Simulation summary

We ran DFT (r2SCAN) on zinc fluorozirconate (ZnZrF6) (P-31c) and found that its V/N is 13.6 Å³ per atom.

We ran MACE-MPA-0 (machine-learned potential) on SnMg6O8 (Fm-3m) and found that its V/N is 10.9 Å³ per atom.

We ran DFT-PBEsol on NiIrSi (P4/nmm) and found that its density of states N(E) averaged over approximately E_F ± 0.2 eV is 0.782 states/eV per atom, its arithmetic mean of the Voigt and Reuss shear moduli is 75.65 GPa, its Hill Young's modulus E_H is 207.1 GPa, its C11 is 319.6 GPa, its C12 is 235.1 GPa and its C13 is 211.4 GPa.

We ran DFT (r2SCAN) on MgZnSn2P4O16 (C2/m) and found that its shortest O nearest-neighbour distance is 1.482 Å and its maximum first-shell O–neighbour separation r_max is 1.568 Å.

We ran rev-vdW-DF2 on AsSeBr (P3m1) and found that its C13 is 12.76 GPa, its C33 is 32.21 GPa, its C44 is 11.04 GPa, its median optical excitation energy is 3.148 eV and its isotropic Poisson ratio (VRH) is 0.255.

We ran hybrid DFT (HSE06) on Mg3La4Sn (R-3m) and found that its density of states N(E) averaged over approximately E_F ± 0.2 eV is 0.700 states/eV per atom.

We ran OFR2 on cesium hexafluororhenate(IV) (Cs2ReF6) (P-3m1) (biaxially strained by -1.5% in the (0001) plane) and found that its net spin moment is 0.33 μB per atom.

We ran rVV10 on ordered NiBr0.5Cl1.5 (P1) (P1 site ordering, fraction of unlike pairs = 36%) (remark: doubtful: it relaxed to a cell whose proportions differ from the given one's by over 8%) and found that its B_0 is 25 GPa.

We ran BEEF-vdW on Y2LaCaTe4 (P2/m) (ε_[001] = +0.8%, uniaxial) and found that its density of states N(E) averaged over approximately E_F ± 0.2 eV is 0.605 states/eV per atom, its total energy per atom referenced to zero strain is 0.299 meV/atom and its stress along the uniaxial loading direction (positive for tension) is 0.322 GPa.

We ran DFT (r2SCAN) on VCr2CdO6 (R3) (R3 site ordering, fraction of unlike pairs = 38%) and found that its max. atomic spin moment m_s is 2.600 Bohr magnetons.

We ran SCAN+rVV10 on Sr2PdLiAs2 (Pmma) (remark: doubtful: it includes the strain energy of another functional's geometry) and found that its total-energy difference E − E(ordered Amm2) is 29.04 meV/atom.

We ran r2SCAN-L on YGe2 (P6/mmm) and found that its formation enthalpy is -0.46 eV per atom.

We ran hybrid DFT (HSE06) on NbLa4As2Te (P2/m) and found that its calculated energy band gap is 0.00 eV.

We ran DFT-PBEsol on CrTi3Si4 (R-3m) and found that its theoretical density is 4.479 g/cm^3, its ⟨d_NN⟩ is 2.468 Å, its cell length a is 3.957 Å, its length of lattice vector c is 25.26 Å and its mean distance between the silicon site and the 6 closest atoms is 2.516 Å.

We ran DFT (r2SCAN) on Ga2AlAg3S6 (P31m) (P31m site ordering, fraction of unlike pairs = 33%) and found that its formation enthalpy is -0.61 eV per atom.

When vacancy-ordered double perovskite cesium hexabromoplatinate(IV) is calculated with hybrid DFT (HSE06), the calculated energy band gap is 2.36 eV. In the lab, it shows an optical gap of 1.88 eV (powder).

When TaNb3Co4P4 (Pm) (at 9 GPa) is calculated with DFT-PBEsol, the V/N is 12.0 Å³ per atom.

We ran MN12-L on CaGeAs2O8 (C2/m) (remark: doubtful) and found that its reciprocal of the direction-averaged inverse hole effective mass is 2.023 m0.

When Al3B3N3SbP2 (P31m) is calculated with WC, the calculated E_g (direct) is 0.552 eV.

We ran optB88-vdW on Sn7C (Pm) and found that its density of states N(E) averaged over approximately E_F ± 0.2 eV is 0.227 states/eV per atom.

When MoY3S6 (R-3) is calculated with DFT-PBEsol (remark: not the ground state), the calculated energy band gap is 0.00 eV.

We ran PET-MAD-S 1.6 (machine-learned potential) on ordered MgGeP1.5As0.5 (Pm) (P1 site ordering, fraction of unlike pairs = 58%) and found that its arithmetic mean of the Voigt and Reuss shear moduli is 27.18 GPa, its Hill Young's modulus E_H is 70.76 GPa, its max. Γ phonon freq. (computed cell) is 421.9 cm⁻¹, its total-energy difference E − E(ordered C2) is 66.91 meV/atom, its isotropic Poisson ratio (VRH) is 0.302 and its longitudinal sound velocity v_l (polycrystalline) is 5.419 km/s.

We ran DFT-PBEsol on Ir2CoMoZr2Si3 (Amm2) and found that its density of states N(E) averaged over approximately E_F ± 0.2 eV is 0.687 states/eV per atom, its spin polarisation near the Fermi level is -0.22 % and its max. atomic spin moment m_s is 0.172 Bohr magnetons.

We ran WC on NiCoP (P4/nmm) (remark: doubtful: it includes the strain energy of another functional's geometry) and found that its formation enthalpy is -0.55 eV per atom.